DFT results

L12 Pd3Sn (No. 221) | revPBE | frequency of the lowest Γ-point optical mode (negative values denote imaginary frequencies): 96.62 1/cm
GeIn2S2Te2 (No. 119) | vdW-DF-cx | DOS within ~0.2 eV of EF: 0.331 states/eV per atom
La4NiOS6 (P63mc) | HSEsol | maximum atom-resolved spin moment: 1.533 Bohr magnetons
Ir3Co5 (No. 42), -3.6% (100) biaxial strain | SevenNet-0 (machine-learned potential) | E_strain: 28.10 meV per atom | average in-plane stress (tensile positive): -9.822 GPa
ordered Ta0.5Nb0.5N (No. 156) | SevenNet-0 (machine-learned potential) | formation energy per atom: -0.79 eV atom⁻¹
InNbO4 (No. 65), +1.2% (010) biaxial strain | PBEsol | calculated smallest direct gap: 1.949 eV
Hf2VCN2 (No. 71), +2.4% (001) biaxial strain | PBE (remark: doubtful) | cell parameter a: 3.268 Å | b: 4.496 Å | unit cell dimension c: 9.353 Å | D_calc: 10.82 g/cm³ | average nearest-neighbor distance: 2.248 Å | shortest center-to-vertex distance in the N coordination polyhedron: 2.248 Å
LaYO3 (P3m1), at 10 GPa | GW (G0W0@PBE) | calculated smallest direct gap: 6.010 eV
Y2NP (R-3m) | PBEsol | DOS within ~0.2 eV of EF: 0.136 states/eV per atom
HfZr2TiN4 (No. 25), +1% strain applied along the [100] axis | PBE | DOS within ~0.2 eV of EF: 0.293 states/eV per atom | E_strain: 1.426 meV per atom | uniaxial stress σ (positive in tension): 4.096 GPa
Pb3ZrO5 (I4/mcm) | RPBE+U | calculated smallest direct gap: 1.695 eV
cubic perovskite PbSnO3, P = 4 GPa | GW (G0W0@PBE) | calculated band gap Eg: 2.92 eV; vs experiment: PbSnO3 (Fd-3m) at ambient pressure: band gap 2.8 eV (powder, UV-vis diffuse reflectance)
Au5HCl4 (No. 139), P = 4.5 GPa | r2SCAN+D3(BJ) | dilatation ΔV/V: -13.72 %
CrNbSe4, 2D form, both in-plane lattice constants changed by +2.4% | HSE06 | calculated band gap Eg: 0.00 eV
Y3Sc2InN6 (No. 156) | HSE06 | calculated smallest direct gap: 2.104 eV
MnFeNi6 (No. 123), +2.4% (001) biaxial strain | MEAM (force field) | mean atomic volume: 11.5 Å³ per atom